Simulation summary

TlPt [P6<sub>3</sub>/mmc, No. 194] by r2SCAN meta-GGA → volume 21.9 Å³/atom
monoclinic EuMg2Al2N4 [Cm] by r2SCAN+rVV10 → volume 12.1 Å³/atom
Fe2Co3Ga [P-3m1] by r2SCAN meta-GGA → volume 11.4 Å³/atom
AlCdLa<sub>3</sub>S<sub>7</sub> [P6<sub>3</sub>, No. 173] by HSE06 hybrid DFT → volume 23.4 Å³/atom
rhombohedral antimony by r2SCAN meta-GGA → volume 31.6 Å³/atom [experiment: volume = 29.99 Å³/atom (78 K, diffraction)]
Na<sub>2</sub>Al<sub>2</sub>O<sub>7</sub>B<sub>2</sub> [P-31c, No. 163] by r2SCAN meta-GGA → volume 11.8 Å³/atom [experiment: volume = 11.78 Å³/atom (diffraction)]
Zr2Ni3Si [P63/mmc] by r2SCAN meta-GGA → volume 14.0 Å³/atom
Hg<sub>2</sub>Mg<sub>5</sub>Ba [Immm, No. 71] by r2SCAN meta-GGA → volume 26.3 Å³/atom
Ta4Nb2C5 [C2/m] by DFT (PBEsol) → volume 11.8 Å³/atom
layered perovskite rubidium lanthanum tantalate by HSE06 hybrid DFT → volume 15.4 Å³/atom
CaO (calcium oxide), no spin by r2SCAN+rVV10 → volume 13.7 Å³/atom [experiment: CaO (Fm-3m): volume = 13.95 Å³/atom (298 K, diffraction)]
AlIn<sub>2</sub>AsSe<sub>3</sub> [Cm, No. 8] by HSE06+D3 → volume 26.2 Å³/atom
La3Si4 [Immm] by r2SCAN meta-GGA → volume 24.0 Å³/atom
Sn<sub>16</sub>In<sub>31</sub>NiSe<sub>16</sub> [P2, No. 3] by r2SCAN+rVV10 → volume 32.0 Å³/atom
KZnPO<sub>4</sub> (potassium zinc phosphate) [Pna2<sub>1</sub>, No. 33] by r2SCAN+rVV10 → volume 14.2 Å³/atom [experiment: volume = 15.30 Å³/atom (diffraction)]
Cu<sub>6</sub>Pd [R-3m, No. 166] by r2SCAN meta-GGA → volume 12.0 Å³/atom